revPBE+D3 predicts that K2SiO3 (P21/c) has an a-axis length of 6.301 Å, a b of 12.839 Å, a c-axis lattice parameter of 15.796 Å and a crystallographic angle β of 107.54 deg.
LAK predicts that Cr$_{2}$GaC (P6$_{3}$/mmc) has a c$_{33}$ of 258 GPa, a c$_{44}$ of 90.1 GPa and a c$_{66}$ of 87.8 GPa.
Experimentally, Pb4(BO3)2(SO4) (P21/c) has a band gap of 4.03 eV (monoclinic). an optimally tuned hybrid with spin-orbit coupling predicts that Pb$_{4}$(BO$_{3}$)$_{2}$(SO$_{4}$) (P2$_{1}$/c) (structure from r2SCAN relaxation) has a calculated E$_{g}$ (direct) of 4.91 eV.
In experiments on LaCuOS (P4/nmm), a = 3.994, c = 8.521 Å. r²SCANh gives LaCuOS (P4/nmm) an a-axis length of 3.980 Å and a c-axis lattice parameter of 8.535 Å.